We ran HISS on KErS2 (P63/mmc) and found that its net spin moment is 0.75 Bohr magnetons per atom.
We ran DFT-r2SCAN on FeRu4In5 (P4/mmm) (at 7.5 GPa) and found that its net spin moment is 0.26 Bohr magnetons per atom.
We ran r2SCAN+rVV10 on Mn7In2O6 (C2/m) and found that its net spin moment is 2.07 Bohr magnetons per atom.
When Ta2Mn3Al (Cmmm) (+2.4% biaxial strain in the (001) plane, other dimensions held) is calculated with DFT-PBEsol, the net spin moment is 0.30 Bohr magnetons per atom.
We ran AM05 on Ti3Cr5 (Im-3m) and found that its net spin moment is 0.27 Bohr magnetons per atom.
When MnRuI6 (C2/m) is calculated with rev-vdW-DF2, the net spin moment is 0.56 Bohr magnetons per atom.
When VSe2 (vanadium diselenide) (R3m) (at 0.5 GPa) is calculated with DFT (LDA), the net spin moment is 0.23 Bohr magnetons per atom.
We ran rVV10 on C12H11Cl3CoN6 (P-1) and found that its net spin moment is 0.09 Bohr magnetons per atom.
When Mn2CrSe4 (P-42m) (on the lattice of Cu2CrSe4) is calculated with M06-SX (remark: doubtful), the net spin moment is 0.58 Bohr magnetons per atom.
When WCo2Pt (I-4m2) (spins alternating (100) planes) is calculated with OFR2, the net spin moment is 0.00 Bohr magnetons per atom.
We ran DFT-r2SCAN on MoFe5 (P-62m) (remark: doubtful) and found that its net spin moment is 1.61 Bohr magnetons per atom.
We ran DFT-PBEsol on D03-ordered triiron aluminide (-1.2% uniaxial strain along [111]) and found that its net spin moment is 1.43 Bohr magnetons per atom. In experiments on unstrained Fe3Al (Fm-3m), the saturation moment per atom is 1.3 μB.
When Sr3NiAs2O9 (P-3m1) (on the lattice of Sr3NiSb2O9) is calculated with HSE03, the net spin moment is 0.13 Bohr magnetons per atom.
We ran DFT (LDA) on FeSnAl (I4mm) and found that its net spin moment is 0.32 Bohr magnetons per atom.
We ran DFT-r2SCAN on Ti5Co3 (P4/mmm) (at 9 GPa) and found that its net spin moment is 0.23 Bohr magnetons per atom.
When Fe5Ge2 (Ibam) (-1% biaxial strain in the (001) plane) is calculated with DFT-PBEsol, the net spin moment is 1.24 Bohr magnetons per atom.
We ran MS-B86bl on VMnFeGa (F-43m) (+2.4% uniaxial strain along [111]) (remark: doubtful) and found that its net spin moment is 0.25 Bohr magnetons per atom. As measured, unstrained VMnFeGa (alloy, disordered L2_1-type Heusler, Fe/Mn mixed 50:50, Fm-3m) has a saturation moment per atom of 0.23 μB (5 K, isothermal magnetization).
When AgCu4CoSn2 (Pmm2) (+2% biaxial strain in the (010) plane) is calculated with optPBE-vdW (remark: doubtful), the net spin moment is 0.11 Bohr magnetons per atom.
When NiVO4 (P2/c) (at 6 GPa) is calculated with r2SCAN-L, the net spin moment is 0.17 Bohr magnetons per atom.
We ran DFT (LDA) on Fe5SnAl4 (P4/mmm) (on the lattice of Fe5GaAl4) and found that its net spin moment is 0.20 Bohr magnetons per atom.
We ran DFT (LDA) on YCrCo6 (P4/mmm) and found that its net spin moment is 0.06 Bohr magnetons per atom.
When MoCo7 (Pmmm) (on the lattice of FeCo7) is calculated with DFT-r2SCAN, the net spin moment is 1.51 Bohr magnetons per atom.
When Mn4FeRu3Ni4In4 (P-43m) is calculated with DFT-HSE06, the net spin moment is 1.38 Bohr magnetons per atom.
We ran DFT (LDA) on Hf5Fe4Al (P4/mmm) and found that its net spin moment is 0.04 Bohr magnetons per atom.